tetragonal Zr₂CuZn (P4/mmm, no. 123) by SevenNet-0 (machine-learned potential) (remark: doubtful: it relaxed to a cell whose proportions differ from the given one's by over 8%) → energy of formation -0.17 eV/atom
tetragonal In₂Ga₃N₅ (I4̄m2, no. 119) by GFN1-xTB (tight binding) → bulk modulus 90 GPa
monoclinic NiC₂N₂S₂ (C2/m, no. 12) by rVV10 → largest spin moment on one atom 1.342 μB; vs expt.: ordered moment = 1.75 μB (for Ni, 1.5 K, neutron powder diffraction)
tetragonal Y₂CuGa (P4/mmm, no. 123) by r²SCAN → volume 21.9 Å³/atom
BaLaAu2Zn2 (P-3m1) by PET-OMAD-S (machine-learned potential) → lowest optical phonon at the zone centre (negative if imaginary) 53.31 cm⁻¹
tetragonal Nb₃Al₂ (P4/mbm, no. 127) by MACE-MPA-0 (machine-learned potential) → elastic constant C44 112.9 GPa, Poisson's ratio (Hill average) 0.307, longitudinal speed of sound in a polycrystal 7.044 km/s, transverse speed of sound in a polycrystal 3.718 km/s, elastic Debye temperature 479.6 K
trigonal Pb₂Be₂SSe₃ (P3m1, no. 156) by r²SCAN → hole mass (harmonic mean over directions) 0.559 m_e
BeCdZnS3 (Cm) by GGA-PBEsol → bulk modulus 77 GPa
cubic VCo₃ (Pm3̄m, no. 221) by HISS → volume 10.2 Å³/atom; vs expt.: VCo3 (P6/mmm): volume = 11.21 Å³/atom (diffraction)
SrAg2PbS4 (I-42m), -0.75% uniaxial strain along [100] by r²SCAN → lowest optical phonon at the zone centre (negative if imaginary) 58.98 cm⁻¹
cubic Rb₂CdZnF₆ (Fm3̄m, no. 225) by PET-MAD-S 1.6 (machine-learned potential) → energy of formation -2.80 eV/atom
orthorhombic CsCuCdSe₂ (Cmme, no. 67) by DFT-LDA (remark: doubtful) → hole mass (harmonic mean over directions) 1.042 m_e